Simulation summary

formula; symmetry; case; experimental value; theory; remark; theoretical band gap [eV]
chalcopyrite AgAlS₂; -; on the r2SCAN structure; band gap = 3.13 eV (single crystal, room-temperature gap); HSE06 with spin-orbit coupling; -; 3.15
alpha-BeCl₂; Ibam; -; -; AM05; it relaxed far from the starting structure; 6.51
ordered In₀.₅Al₀.₅P; I4̄2d; on the r2SCAN structure; In0.5Al0.5P (alloy, F-43m): smallest direct gap = 2.69 eV (film, 5 K); QSGW with the vertex; -; 2.61
Sr2SnS3F2; Pnma; on the r2SCAN structure; Sr2SnS3F2 (orthorhombic): band gap = 3.06 eV; HSE06 hybrid DFT; -; 3.22